First-principles data

crystal  space group  case  functional  result  lab value
ZrWTi2Si4  Pmm2  -  r2SCAN meta-GGA  density of states within about 0.2 eV of the Fermi level 0.493 states/eV per atom  -
Hf3Zr2C5  C2/m  +0.8% uniaxial strain along [001]  DFT (PBE)  density of states within about 0.2 eV of the Fermi level 0.145 states/eV per atom; energy relative to the unstrained cell 0.978 meV/atom; uniaxial stress, positive in tension 3.165 GPa  -
β′-CuZn  -  -  DFT (PBE)  density of states within about 0.2 eV of the Fermi level 0.252 states/eV per atom; mean Fermi velocity 13.40 10⁵ m/s; shear modulus (Hill average) 32.97 GPa; Young's modulus (Hill average) 90.50 GPa; elastic constant C11 125.6 GPa; elastic constant C12 114.9 GPa  shear modulus 36.9 GPa (298 K, Hill average of single-crystal elastic constants, ultrasonic), C11 129.1 GPa (experiment), C12 109.7 GPa (298 K, adiabatic); CuZn (bcc): Young's modulus 98.067 GPa (polycrystal)
AlB2-type ScB2  -  -1% uniaxial strain along [1-100]  DFT (PBEsol)  density of states within about 0.2 eV of the Fermi level 0.307 states/eV per atom; mean Fermi velocity 6.085 10⁵ m/s; energy relative to the unstrained cell 1.773 meV/atom; uniaxial stress, positive in tension -5.147 GPa  -